{"formula": "delafossite CuAlO2", "sg": "R-3m", "xc": "r2SCAN0", "calculated energy gap [eV]": 4.51}
{"formula": "smithsonite (zinc carbonate)", "sg": "R-3c, rhombohedral", "case": "at 3 GPa", "xc": "TPSS", "calculated energy gap [eV]": 3.98}
{"formula": "ScBiO2I2", "sg": "P4mm", "xc": "DD-r2SCANH", "calculated energy gap [eV]": 3.36}
{"formula": "β-silicon nitride", "sg": "P63/m, hexagonal", "case": "at 9 GPa", "expt.": "Si3N4 (amorphous) at ambient pressure: band gap 5.0 eV (298 K)", "xc": "HSE06", "calculated energy gap [eV]": 5.93}
{"formula": "WMnRuAl", "sg": "F-43m, cubic", "xc": "SCAN", "calculated energy gap [eV]": 0.00}
{"formula": "MgZnSi2Sb3P", "sg": "P1, triclinic", "case": "-1.6% uniaxial strain along [001]", "xc": "HSE06", "calculated energy gap [eV]": 1.18}
{"formula": "CsScS2", "sg": "P63/mmc, hexagonal", "case": "-1.5% uniaxial strain along [1-100]", "xc": "rVV10", "calculated energy gap [eV]": 1.53}
{"formula": "Sr2CuInO3S", "sg": "P4/nmm, tetragonal", "case": "+1.6% biaxial strain in the (001) plane", "expt.": "unstrained Sr2CuInO3S (P4/nmm): band gap 2.29 eV (powder, diffuse reflectance)", "xc": "HSE06", "calculated energy gap [eV]": 1.94}